First-principles data

compound; space group; system; lab value; method; remark; result
Y₂Pt₄InGe₃; C222; Si(Ge) center (8-fold site), 1 out of 9; -; GGA-PBEsol; -; "a-axis length 5.758 Å; cell parameter along the b axis 5.796 Å; c-axis lattice parameter 11.11 Å; mean distance between the dopant and its 8 nearest neighbours 2.713 Å; volumetric strain based on volume per atom -0.385 %"
RuGa₂; Fddd; -; a = 8.19, c = 8.712 Å (orthorhombic TiSi2 type, ceramic, powder XRD, on the paper's own axes); r²SCAN; -; "a-axis length 4.726 Å; cell parameter along the b axis 8.186 Å; c-axis lattice parameter 8.682 Å"
In₂Ga₄PAs₅; Cm; -; -; rev-vdW-DF2; -; calculated E_LUMO − E_HOMO 0.109 eV
MgAl₄O₇; C2/c; V(Mg)× center, 48-atom cell, chemical potentials of the pure elements; -; r²SCAN; -; ΔE_f 10.45 eV
SrIr₂In₂; P4/nmm; -; -; r²SCAN+D3(BJ)-ATM; -; density of electronic states g(E) within roughly 0.4 eV on either side of the Fermi level 0.391 states/eV per atom
ZrAs; Fm-3m; -; -; PET-OMAD-S (machine-learned potential); -; highest Γ-point phonon frequency of the simulation cell 238.7 1/cm
Ta₂Cr; I4/mmm; -; -; HISS; -; "density of electronic states g(E) within roughly 0.2 eV on either side of the Fermi level 0.768 states/eV per atom; average Fermi velocity 4.661 10⁵ m/s"
Y5GeTe4; I4/m; -; -; r²SCAN+rVV10; -; mean atomic volume 28.3 Å³ per atom
Sc₃GeN; P4/mbm; (101) surface, 3.5 Å thick film; -; GGA-PBEsol; -; electron affinity 2.74 eV
Y₆CoSn₂; P31m; V(Sn)× center, 27-atom simulation cell; -; HSE; -; density of electronic states g(E) within roughly 0.4 eV on either side of the Fermi level 0.913 states/eV per atom
Hf5Ga; Cmmm; (010) surface, 19.6 Å film; -; r²SCAN; -; "mean nearest-neighbor separation 3.024 Å; film thickness t from the outermost nuclear positions 17.39 Å; minimum distance between any two atoms 2.977 Å"
Nb₂CoNi₃; P6₃/mmc; (101̄0) surface, 8.2 Å thick film; -; r²SCAN; -; net spin moment 0.66 μB/atom
ordered CdS₀.₂Se₀.₂Te₀.₆; P1; Ga(Cd) center (next to 1 S, 2 Se and 1 Te), 1 out of 15; -; r²SCAN; -; "a-axis length 4.494 Å; cell parameter along the b axis 6.279 Å; c-axis lattice parameter 11.85 Å; mean distance between the dopant and its 4 nearest neighbours 2.596 Å; volumetric strain based on volume per atom -0.165 %"
SrYPt2P2; P-3m1; (11-20) surface, 8.2 Å film; -; r²SCAN; -; "mean nearest-neighbor separation 2.547 Å; film thickness t from the outermost nuclear positions 6.380 Å; minimum distance between any two atoms 2.313 Å"
RhTeBr; C2/m; ultrathin sheet, 2 ML; -; r²SCAN+D3(BJ); -; calculated band-gap energy 1.01 eV
Zr₄AuGe; P4/mcc; -; -; GGA-PBEsol; -; density of electronic states g(E) within roughly 0.4 eV on either side of the Fermi level 0.949 states/eV per atom
BaSbO3; C2/m; -; -; GGA-PBEsol; -; mean atomic volume 15.1 Å³ per atom
RuIn₃; -; slab cut parallel to the (100) plane, ~7 Å thick, outermost In replaced by Ga; -; HSE; -; calculated band-gap energy 0.00 eV
Sc₄BiTe₃; I4/mmm; -; -; DFT-LDA; -; calculated band-gap energy 0.00 eV
SrCuO₆I; P312; (112̄0) surface, 10.3 Å thick film; -; r²SCAN+D4; -; electron affinity 5.74 eV
HfZr₂Rh₂NiAl₃; Amm2; -; -; WC; -; density of electronic states g(E) within roughly 0.2 eV on either side of the Fermi level 0.533 states/eV per atom
elemental rhodium; Fm3̄m; (001) surface, 13.2 Å thick film; -; r²SCAN; -; density of electronic states g(E) within roughly 0.2 eV on either side of the Fermi level 1.391 states/eV per atom
Sc₄InAlN₆; P2/m; Oᵢ× center, 24-atom simulation cell; -; DFT-LDA; -; "calculated maximum bandgap in the neighbourhood of the Fermi energy 0.787 eV; calculated E_LUMO − E_HOMO 0.787 eV"
barium vanadium trisulfide; Cmc2₁; (110) surface, 23.0 Å thick film; -; PBEsol+DMFT; -; "largest lasting magnetic moment of any d shell in the paramagnetic regime 0.827 μB; largest instantaneous d-electron local moment 1.864 μB; m*/m_band 1.666"
Pt₂Ni₂Cu₅Al; C2; -; -; r²SCAN+rVV10; doubtful: it includes the strain energy of another functional's geometry; formation enthalpy -0.20 eV/atom
Ga₄N₃P; I4̄2m; C(N) center (site 2 of 2), 16.7% C doping; -; HSE; -; calculated E_LUMO − E_HOMO 0.000 eV
Cu₂InO₄; I4₁/a; In(Cu)× center, 28-atom cell, chemical potentials of the pure elements; -; GGA-PBEsol; doubtful; ΔE_f -0.87 eV
In₂Au₄BiSb; Amm2; -; -; r²SCAN; -; "a-axis length 16.79 Å; cell parameter along the b axis 3.966 Å; c-axis lattice parameter 10.78 Å; crystallographic density D_x 12.48 g/cm³; mean nearest-neighbor separation 2.835 Å; mean interatomic distance between gold and its 9 nearest neighbouring atoms 2.989 Å"
LaRu₂NiGa₄; R3̄m; (101̄0) surface, 6.0 Å thick film; -; r²SCAN; -; surface energy σ 1.66 J m-2
Hf2NiZnN; P4/nmm; (100) surface, 10.2 Å film; -; r²SCAN; -; density of electronic states g(E) within roughly 0.2 eV on either side of the Fermi level 0.487 states/eV per atom
ordered Ge₀.₁₂₅Si₀.₈₇₅; R3m; Sb(Si) center (site 12 of 14), 1 out of 42; -; r²SCAN+rVV10; -; substitution energy E_sub 1.14 eV
A15 Ti₃Ir; Pm3̄n; Hf(Ti) center, 1 out of 24; -; r²SCAN; -; substitution energy E_sub 0.31 eV